Simulation summary

Compound & Space group & Case & Functional & Remark & Result & measured \\
\hline
HfTaSe$_4$ & - & two-dimensional (2D) nanosheet, under an in-plane biaxial strain of +1% & PET-OMat-S (machine-learned potential) & - & energy relative to the unstrained cell 1.945 meV/atom; mean in-plane stress, positive in tension 0.801 N/m & - \\
Sc$_2$AlN$_3$ & R3 & - & rVV10 & - & volume 12.8 Å³ per atom & - \\
MgTiGeO$_5$ & Amm2 & - & DFT-LDA & - & calculated band gap 2.64 eV & - \\
LuScTa2O8 & P2 & - & SevenNet-l3i5 (machine-learned potential) & - & formation energy -3.24 eV per atom & - \\
ordered Hf$_{0.25}$Ti$_{0.75}$O$_2$ & Immm & +0.75% [010] uniaxial strain & GFN1-xTB (tight binding) & doubtful & mean electron effective mass 1.97 electron masses & - \\
CdSnSe$_2$ & P$\bar{4}$m2 & same cell size and shape as CdZnSe$_2$ & LAK & - & density of states within about 0.2 eV of the Fermi level 0.137 states/eV per atom & - \\
Ni6SbSe2 & I4mm & - & MACE-MPA-0 (machine-learned potential) & - & lowest optical phonon at the zone centre (negative if imaginary) 52.14 cm⁻¹ & - \\
CoNiCu$_2$ & Imm2 & [001] axis strained by +3%, remaining dimensions unchanged & SevenNet-0 (machine-learned potential) & - & energy relative to the unstrained cell 7.162 meV/atom; uniaxial stress, positive in tension 6.551 GPa & - \\
bismuth antimonide (BiSb) & P6$_3$/mmc & - & RPBE & - & density of states within about 0.2 eV of the Fermi level 0.412 states/eV per atom; mean Fermi velocity 7.593 10⁵ m/s & - \\
RuCo & Cmmm & - & r2SCAN meta-GGA & - & net magnetic moment 1.62 μB per atom & - \\
ordered Ba$_{0.5}$Sr$_{0.5}$ZrO$_3$ & Amm2 & - & GGA-PBEsol & - & volume 14.4 Å³ per atom & - \\
In$_2$AlAsSb$_2$ & P3m1 & - & DFT-LDA & - & density of states within about 0.2 eV of the Fermi level 0.037 states/eV per atom & - \\
PbSi$_5$C$_3$Ge$_3$ & P3m1 & - & rev-vdW-DF2 & - & density of states within about 0.4 eV of the Fermi level 0.283 states/eV per atom & - \\
LiNbF$_3$ & P6$_3$/mmc & - & r2SCAN meta-GGA & - & density of states within about 0.2 eV of the Fermi level 1.287 states/eV per atom & - \\
B2 AuCd & Pm-3m & +1.6% biaxial strain in the (001) plane & PET-MAD-S 1.6 (machine-learned potential) & - & lowest optical phonon at the zone centre (negative if imaginary) 106.5 cm⁻¹ & - \\
CsCl-type ruthenium monoaluminide & - & - & GGA-PBE & - & formation energy -0.62 eV per atom & formation enthalpy = -120 kJ/mol, or -0.64 eV/atom \\
Zr$_2$VN$_3$ & C2/m & (001) in-plane biaxial strain of -1% & GGA-PBEsol & - & density of states within about 0.4 eV of the Fermi level 0.481 states/eV per atom; largest spin moment on one atom 1.098 μB; energy relative to the unstrained cell 4.307 meV/atom; mean in-plane stress, positive in tension -6.179 GPa & - \\
SrCoGeO$_4$ & Pnma & - & PBE+U & - & formation energy -2.31 eV per atom & - \\
Pd$_2$NiAg & F$\bar{4}$3m & under an applied pressure of 10 GPa & SevenNet-0 (machine-learned potential) & - & volume 14.1 Å³ per atom & - \\
ordered CuIn$_{0.5}$Ga$_{0.5}$O$_2$ & C2/m & under an applied pressure of 7.5 GPa & r2SCAN meta-GGA & - & lowest optical phonon at the zone centre (negative if imaginary) 99.61 cm⁻¹ & - \\
gray selenium (Se) & - & (0001) in-plane biaxial strain of +0.8% & PBEsol+D3 & - & calculated smallest direct gap 0.291 eV & unstrained Se (P3221): smallest direct gap = 1.95 eV (at an unstated temperature) \\
Ga$_2$BSbAs$_2$ & P3m1 & - & GGA-PBEsol & without LO-TO splitting & highest zone-center phonon frequency 603 cm⁻¹ & - \\
Mn$_6$AgZnN$_2$ & P4/mmm & +0.8% [100] uniaxial strain & GGA-PBEsol & - & volume 11.0 Å³ per atom & - \\
rock-salt LaAs & Fm-3m & - & DFT-LDA & - & shear modulus (Hill average) 44.04 GPa; Young's modulus (Hill average) 110.7 GPa; elastic constant C11 181.2 GPa; elastic constant C12 23.07 GPa; elastic constant C44 29.12 GPa & - \\